DFT-LDA run on BaMn2O8 in P-3m1, #164 (remark: doubtful: it includes the strain energy of another functional's geometry) finished: ΔEf = -1.87 eV per atom
hybrid DFT (HSE06) run on CaBi2TiO6 in R3, #146, under 8 GPa finished: volumetric change = -8.131 %
PET-OMat-S (machine-learned potential) run on Sn5Ge4Si3 in P3m1, #156 (remark: without LO-TO splitting) finished: ω_max(Γ) = 350 cm-1
DFT (PBEsol) run on ordered Sn0.5Si3.5C in Cm, #8 finished: ΔEf = 0.25 eV per atom
rev-vdW-DF2 run on C6Cl3F3 in C2/c, #15 finished: atomic volume = 15.5 A^3/atom
DFT (r2SCAN) run on Sb5BP6 in C2/m finished: ΔEf = 0.25 eV per atom
DFT (r2SCAN) run on C11b NbSi2 in I4/mmm finished: atomic volume = 14.6 A^3/atom [experiment: NbSi2 (P6222): volume 14.60 Å³/atom (diffraction)]
vdW-DF2 run on Ca2PtO4 in Cmmm finished: calculated VBM–CBM gap = 1.41 eV
hybrid DFT (HSE06) run on ZrPd5Zn in P4/mmm, #123 (remark: doubtful) finished: elastic constant C33 = 166.4 GPa
MVS run on FeIr2Zn in P4/mmm, +3% biaxial strain in the (001) plane, other dimensions held finished: N(E) within ~0.4 eV of EF = 0.672 states/eV per atom, DOS spin polarization near EF = -5.39 %, largest single-site spin moment (m_max) = 3.270 μ_B
SevenNet-0 (machine-learned potential) run on MnCo2Ge in Fm-3m, -2% biaxial strain in the (111) plane finished: atomic volume = 11.6 A^3/atom
RPA@r2SCAN run on Ir2Ga2Ge in P-3m1 finished: ΔEf = -0.32 eV per atom
hybrid DFT (HSE06) run on K2PbSnGeSe4 in Cm, #8 finished: calculated smallest direct gap = 1.407 eV, median optical transition energy = 4.189 eV
DFT (r2SCAN) run on Li2TlAsS4 in I-42m, #121, +0.5% (100) biaxial strain (remark: doubtful) finished: reciprocal of the direction-averaged inverse hole effective mass = 0.740 m0
hybrid DFT (HSE06) run on MgHg2Be2S5 in I-4m2 finished: calculated VBM–CBM gap = 2.34 eV
DFT (r2SCAN) run on CsHgGaF6 in P312, #149, [11-20]–[1-100] shear strain: +1.5% finished: electron band mass = 0.79 m0